DFT results

- Mo2WNbGe8 (#47), uniaxially strained by +2% along [100]: DFT-PBEsol N(E) within ~0.4 eV of EF 0.293 states/eV per atom, total energy per atom referenced to zero strain 4.011 meV per atom, uniaxial stress (tension positive) 4.469 GPa
- Os2P2NCl (#7), uniaxially strained by -0.75% along [010]: DFT (LDA) cell parameter a 5.576 Å, unit cell dimension b 5.556 Å, cell parameter along the c axis 5.602 Å, theoretical density 10.02 g/cc, mean NN distance 2.090 Å, shortest Cl–neighbor distance in the first coordination shell 2.254 Å
- SnZnCdO4 (#74): PBE+D3(BJ) electron effective mass m* 0.18 m_e
- L12 ZnPt3: BLYP (remark: doubtful) N(E) within ~0.2 eV of EF 0.995 states/eV per atom
- SiO2 (I4/mmm), +1.5% biaxial strain in the (001) plane: MACE-MPA-0 (machine-learned potential) total energy per atom referenced to zero strain 4.050 meV per atom, avg. in-plane stress (+ = tension) 2.427 GPa
- SnNiCoSi (#99), (001)-plane biaxial strain: -1.5%: AM05 volume 13.4 A^3/atom
- zinc-blende CdS (F-43m), -0.75% biaxial strain in the (110) plane: DFT-PBE hole effective mass mh* harmonically averaged over directions 0.299 m_e; vs measured: unstrained CdS (P63mc): hole mass 0.8 m_e (300 K)
- Li6Eu6As17 (I-43m): PBE+U largest single-site spin moment (m_max) 6.710 μ_B
- LiNaSb2F12 (#166), (10-10)-plane biaxial strain: +1.6%: DFT-PBE electron effective mass m* 0.97 m_e
- ZnCa3O4 (#44): DFT-PBE volume 15.6 A^3/atom
- Sn2SiGe3 (Imm2), +0.5% biaxial strain in the (001) plane: DFT (LDA) calculated band gap Eg 0.00 eV
- Ge2ZrHfO6 (Pmm2): MACE-MPA-0 (machine-learned potential) volume 14.4 A^3/atom
- Zr2N (P42/mnm): DFT-PBE N(E) within ~0.2 eV of EF 0.496 states/eV per atom, Drude plasma energy ħω_p averaged over directions 3.927 eV, ωp (basal plane) 3.201 eV, intraband plasma frequency ωp (E ∥ c) 5.077 eV, ρ × λ (directional average) 14.45 10⁻¹⁶ Ω m², basal-plane ρλ 21.63 10⁻¹⁶ Ω m²
- ZnGeN2 (#160), ε_biax = +1.6% in the (0001) plane, all other strains zero: DFT-PBEsol lowest zone-center optical phonon frequency (negative if imaginary) 123.0 1/cm
- Ga3AlCu4O8 (#164): LAK calculated minimum direct band gap 2.577 eV
- Mg2ZnCd3SSe5 (P3m1): DFT-HSE06 calculated minimum direct band gap 1.882 eV
- MoVO5 (#85), (001)-plane biaxial strain: -1.2%: rev-vdW-DF2 volume 13.2 A^3/atom; vs measured: unstrained MoVO5 (P4/n): volume 13.30 Å³/atom (diffraction)
- ordered MoSe1.25S0.75 (#8), uniaxially strained by -1% along [010]: r2SCAN+D3(BJ) (remark: doubtful) electron effective mass m* 0.63 m_e
- CdMg2O3 (#12), (100)-plane biaxial strain: -0.75%: DFT-PBEsol cell parameter a 13.67 Å, unit cell dimension b 3.073 Å, cell parameter along the c axis 6.215 Å, theoretical density 5.472 g/cc, mean NN distance 2.127 Å, shortest Cd–neighbor distance in the first coordination shell 2.278 Å
- PbI2, isolated sheet: optB88-vdW electron effective mass m* 0.29 m_e
- FeCoNi (Imm2): BLYP magnetic moment 1.65 Bohr magnetons per atom; vs measured: Fe0.333Co0.333Ni0.333 (alloy, Fm-3m): saturation moment per atom 1.702 μB (5 K, SQUID magnetometry)
- CrIrO4 (#65): SCAN (remark: not the ground state) N(E) within ~0.4 eV of EF 0.365 states/eV per atom, largest single-site spin moment (m_max) 2.413 μ_B
- ordered CdTe0.5Se0.5 (#115): CHGNet 0.3.0 (machine-learned potential) lowest zone-center optical phonon frequency (negative if imaginary) 27.98 1/cm
- ordered Sn0.5Ge0.5 (#216): DFT (LDA) (remark: doubtful: it includes the strain energy of another functional's geometry) ΔE (vs. R-3m phase) -79.89 meV per atom